tetragonal WSi₂, ε_biax = -1.2% in the (001) plane by WC (remark: without LO-TO splitting) -> highest zone-center phonon frequency 448 cm⁻¹ [measured: WSi2 (I4/mmm): highest zone-centre phonon = 450 cm⁻¹ (film, Raman scattering)]
AgBr (Fm-3m), on the lattice of AgCl by r²SCAN+D3(BJ) (remark: without LO-TO splitting) -> highest zone-center phonon frequency 134 cm⁻¹ [measured: unstrained AgBr (Fm-3m): highest zone-centre phonon = 85 cm⁻¹ (25 K, far-infrared reflection)]
tetragonal iron selenide (FeSe) (No. 129), +3% [110] uniaxial strain, lateral dimensions fixed by optB88-vdW (remark: doubtful; without LO-TO splitting) -> highest zone-center phonon frequency 344 cm⁻¹
GaAlAsSb (R3m), +1.6% biaxial strain in the (0001) plane by PBE (remark: without LO-TO splitting) -> highest zone-center phonon frequency 307 cm⁻¹
Ca2HfZrO6 (P4/mmm) by MACE-MPA-0 (machine-learned potential) (remark: without LO-TO splitting) -> highest zone-center phonon frequency 833 cm⁻¹
RhCo2Ag (P3m1) by PET-OMat-S (machine-learned potential) (remark: without LO-TO splitting) -> highest zone-center phonon frequency 284 cm⁻¹
B2 NiAl (No. 221), ε_biax = +0.8% in the (110) plane by EAM (force field) (remark: without LO-TO splitting) -> highest zone-center phonon frequency 325 cm⁻¹
orthorhombic scandium indium aluminum nitride (Sc₃InAl₂N₆) (No. 38) by PET-MAD-S 1.6 (machine-learned potential) (remark: without LO-TO splitting) -> highest zone-center phonon frequency 811 cm⁻¹
Ni3Au2Cd3 (Pmmm) by PBE (remark: without LO-TO splitting) -> highest zone-center phonon frequency 189 cm⁻¹
trigonal ordered GaP₀.₅As₀.₅ (No. 156), under biaxial strain of -3% in the (101̄0) plane, other dimensions fixed by GFN1-xTB (tight binding) (remark: without LO-TO splitting) -> highest zone-center phonon frequency 341 cm⁻¹
Heusler Rh₂CuSn (No. 225), ε_biax = +1.2% in the (001) plane by PBEsol (remark: without LO-TO splitting) -> highest zone-center phonon frequency 210 cm⁻¹
TiTa2Nb2N5 (R3m) by PET-OMat-S (machine-learned potential) (remark: without LO-TO splitting) -> highest zone-center phonon frequency 528 cm⁻¹